crystal  space group  case  lab value  functional  remark  result
GaAlSb2  R3m  -  -  HSE06@PBE  -  computed electronic band gap 0.89 eV
monoclinic InGaSe₂  Cm  atomically thin sheet, 2-layer stack  -  PBE+D3(BJ)  -  harmonic average of the effective mass of holes over crystal directions 2.366 m_e
monoclinic SrSiN₂  P2₁/c  (010) face, slab thickness = 3.6 Å  bulk SrSiN2 (P21/c): band gap 4.2 eV (powder, diffuse reflectance)  HSE06@PBE  -  computed electronic band gap 2.57 eV
Ge2C3  R3m  sheet, 2 layers  -  DFT-r2SCAN  doubtful  electron work function 4.75 eV
monoclinic ZnSnO₃  C2/m  -  ZnSnO3 (phase not stated): band gap 3.5 eV (1e+20 carriers per cm³)  DFT-PBE  -  computed largest spacing between adjacent energy levels near the Fermi level 1.619 eV; computed energy separation between the highest filled and lowest empty states 1.619 eV
orthorhombic TiVSi₄  Amm2  -  -  PET-OMat-S (machine-learned potential)  -  bulk modulus 142 GPa
rhombohedral CdBe₄S₃Se₂  R3m  (112̄0) face, slab thickness = 3.6 Å  -  DFT-HSE06  -  computed electronic band gap 4.25 eV
trigonal RhPd₂  P3̄m1  (0001) face, slab thickness = 13.5 Å  -  DFT-PBEsol  -  density of states within about 0.2 eV of the Fermi energy 2.007 states/eV per atom
monoclinic Ti₂NbAl₈  Cm  -  -  DFT-PBE  -  formation energy -0.35 eV/atom
hexagonal close-packed Mg  -  -  volume 23.24 Å³/atom (diffraction)  AM05  -  average volume per atom 22.6 Å^3/atom
tetragonal PrFe₂GaSb  I4mm  -  -  DFT (LDA)  doubtful  a-axis lattice constant 4.147 Å; c lattice constant 10.24 Å; crystal density 8.372 g cm⁻³; mean nearest-neighbour (NN) spacing 2.510 Å; minimum distance between any two atoms 2.328 Å
tetragonal MgCu  P4mm  neutral Mg on the Cu site (13-fold site), 24-site supercell, μ_Cu at the Cu-rich limit  -  DFT-PBEsol  -  formation enthalpy 0.30 eV